DFT results

Within SCAN+rVV10, CsKBaMnBr6 in P3m1, trigonal is found to have a largest spin moment on one atom of 4.517 μB.
HfPtZn in P21/m, monoclinic was studied in TM, where its calculated band gap equals 0.00 eV.
Within PBEsol, Pt2IBr3 in P1 is found to have a bulk modulus of 11 GPa.
Within r2SCAN, ordered Cs0.5Rb0.5Br2 in C2/m, monoclinic is found to have a formation energy of -1.49 eV/atom.
Sr2GeI6 in R-3m was studied in PET-OMAD-S+D3(BJ) (machine-learned potential), where its shear modulus (Hill average) equals 8.11 GPa, its Young's modulus (Hill average) equals 21.01 GPa, its elastic constant C11 equals 29.04 GPa, its elastic constant C12 equals 10.90 GPa, its elastic constant C13 equals 11.83 GPa and its elastic constant C33 equals 26.40 GPa.
ordered SrGaAlTe0.5S3.5 in Cm, monoclinic (ε = +2.4% along [100], all other strain components zero) was studied in TM (remark: doubtful: the cell isn't fully relaxed), where its uniaxial stress, positive in tension equals 1.343 GPa.
Within r2SCAN, VNi6Bi in P4/mmm, tetragonal ((001) in-plane biaxial strain of -3%) is found to have a lattice constant a of 3.549 Å, a lattice constant c of 7.590 Å, a density of 10.63 g/cm³, a mean distance to the nearest neighbour of 2.469 Å, a shortest distance from Bi to its first shell of neighbours of 2.510 Å and a longest distance from Bi to its first shell of neighbours of 2.748 Å.
Within rSCAN, VCr in Pm-3m, cubic is found to have a density of states within about 0.2 eV of the Fermi level of 0.966 states/eV per atom and a mean Fermi velocity of 4.610 10⁵ m/s.
NiCu2Sn4 in C2/m was studied in HSE06, where its density of states within about 0.2 eV of the Fermi level equals 0.268 states/eV per atom.
Within r2SCAN+rVV10, GeBi2Te4 in R-3m, rhombohedral (-1.5% [0001] uniaxial strain) (remark: without LO-TO splitting) is found to have a highest zone-center phonon of 152 cm-1. Measurements on unstrained GeBi2Te4 (R-3m) find a highest zone-centre phonon of 159.8 cm⁻¹ (single crystal, 4 K, Raman scattering).
ScTi4Cu in P4/mmm was studied in PET-MAD-S 1.6 (machine-learned potential) (remark: doubtful: it relaxed to a cell whose proportions differ from the given one's by over 8%), where its bulk modulus equals 89 GPa.
ordered Rb0.5Na0.5ZnAs in P-3m1, trigonal was studied in HSE06, where its calculated smallest direct gap equals 1.187 eV.
Sr2AsI in R-3m, rhombohedral (+3% [1-100] uniaxial strain) was studied in HSE06, where its lowest optical phonon at the zone centre (negative if imaginary) equals 47.88 cm⁻¹.
CrAu2Pd in P4/mmm, tetragonal was studied in HSE06, where its transverse speed of sound in a polycrystal equals 1.858 km/s and its elastic Debye temperature equals 244.7 K.
Within HSE06+BSE, HgHfF6 in R-3 is found to have a binding energy of the lowest direct exciton of 3.152 eV, an energy of the lowest bright exciton of 5.111 eV and a refractive index at 589 nm with excitons of 1.532.
LiLaNI in R3m, rhombohedral was studied in PBEsol+D3(BJ) (remark: doubtful: it includes the strain energy of another functional's geometry), where its formation energy equals -1.40 eV/atom.